Simulation summary

PBEsol gives Tl3SbS3 (space group R3m) a unit cell dimension a of 9.378 angstrom, a c lattice constant of 7.368 angstrom, a crystallographic density D_x of 7.377 g/cm³, an average nearest-neighbor distance ⟨d_NN⟩ of 2.685 angstrom, a shortest center-to-vertex distance in the Sb coordination polyhedron of 2.458 angstrom and a maximum first-shell Sb–neighbour separation r_max of 2.458 angstrom. In experiments on it, a = 9.519, c = 7.364 Å (diffraction).

PBEsol predicts that Hg4S2TeSe (space group P-4m2) has a unit cell dimension a of 4.330 angstrom, a c lattice constant of 24.35 angstrom, a crystallographic density D_x of 7.805 g/cm³, an average nearest-neighbor distance ⟨d_NN⟩ of 2.613 angstrom, a shortest center-to-vertex distance in the Te coordination polyhedron of 2.784 angstrom and a maximum first-shell Te–neighbour separation r_max of 2.787 angstrom.